r-BN (R3m), 2D slab, 4L by vdW-DF2 (remark: doubtful) => electron affinity 1.58 eV; vs expt.: BN (cubic, F-43m): electron affinity = -0.3 eV
HfWO4 (Cmmm), under -1% of biaxial strain in the (001) plane ({001} on the underlying tetragonal axes) by DFT-PBE => density of states within about 0.4 eV of the Fermi level 0.647 states/eV per atom
orthorhombic Zr2NbCN2(010) surface (Imm2), 9.1 Å thick by r²SCAN+rVV10 => density of states within about 0.2 eV of the Fermi level 0.339 states/eV per atom
monoclinic GeSiN2O (Cc) by MACE-MPA-0 (machine-learned potential) => volume 13.2 Å³ per atom
tetragonal HfZrSi2O8 (I-4m2), neutral point defect V_Si (site 2 of 2), supercell size: 36 atoms by DFT (LDA) => net spin moment of the cell 4 μB, largest spin moment on one atom 0.798 μB
Sc3AlN4 (P-43m) by GW (G₀W₀@PBE) => calculated band gap 3.61 eV
monoclinic HfZr2TiO8 (Pm), neutral point defect V_Zr (site 1 of 2), supercell size: 24 atoms by DFT-PBE => calculated gap between filled and empty levels 0.000 eV
orthorhombic Tl2ClI (Amm2) by DFT-PBEsol => calculated smallest direct gap 1.514 eV
orthorhombic CrAlO2Cl2 (Pmm2), point defect N_O (site 2 of 2), 25% N doping by optB86b-vdW+U => net spin moment of the cell 5 μB, largest spin moment on one atom 2.755 μB
BiSbTe3 (P2/m), sheet, 2 layers by PBE0@PBE => calculated smallest direct gap 1.206 eV
alpha-SrSi2(001) surface, 6.5 Å thick by DFT-PBE (remark: doubtful: it includes the strain energy of another functional's geometry) => surface energy 0.86 J/m²
hexagonal CoAg2Sn2 (P-6m2) by DFT-PBEsol => elastic constant C33 202.4 GPa, elastic constant C44 42.95 GPa, Poisson's ratio (Hill average) 0.316, longitudinal speed of sound in a polycrystal 4.332 km/s, transverse speed of sound in a polycrystal 2.246 km/s, elastic Debye temperature 284.0 K
monoclinic SbVSe4 (P2/m), 2D slab, 2L by PBE+D3(BJ) => cleavage energy 0.49 J/m²
trigonal Rh3Si2 (P-3m1) by revPBE => calculated band gap 0.00 eV
BiSeCl (Pnma), (010) surface, 4.2 Å film by HSE06@PBE => ionization energy 6.42 eV
C16 Zr2Rh by MACE-MPA-0 (machine-learned potential) => volume 20.2 Å³ per atom
face-centered cubic Au by WC => density of states within about 0.4 eV of the Fermi level 0.322 states/eV per atom
hexagonal TaMoC2 (P-6m2), point defect Nb_Ta, 25% Nb doping by DFT (LDA) => density of states within about 0.4 eV of the Fermi level 0.524 states/eV per atom
orthorhombic PtNiSi2(010) surface (Pmc21), 5.7 Å thick by DFT (LDA) => surface energy 2.42 J/m²
SnO (Pmn21) by r²SCAN+D3(BJ) (remark: doubtful: it includes the strain energy of another functional's geometry) => formation energy -1.29 eV per atom; vs expt.: SnO (P4/nmm): formation enthalpy = -285.8 kJ/mol (298 K, Barin thermochemical tables)
rhombohedral GeSi5C5Sn (R3), point defect In_Si (site 2 of 3), 1 in every 10 substituted by DFT-r2SCAN (remark: doubtful) => substitution energy 3.49 eV
orthorhombic Co2NiSi6(100) surface (Immm), 7.5 Å thick by DFT-PBE => work function 5.00 eV
α-PtO2 (P-3m1), 2D slab, 2L by r²SCAN+D3(BJ) => mean distance to the nearest neighbour 2.034 Å, height between the outermost atoms 6.027 Å, mean spacing of the layers 4.142 Å
stishovite (SiO2) (P42/mnm), (110) surface, 12.0 Å film by PBE+D3 (remark: doubtful: it includes the strain energy of another functional's geometry) => surface energy 1.61 J/m²; vs expt.: SiO2 (amorphous): mean surface energy = 0.26 J/m² (296 K, total surface energy, anhydrous, heat of solution)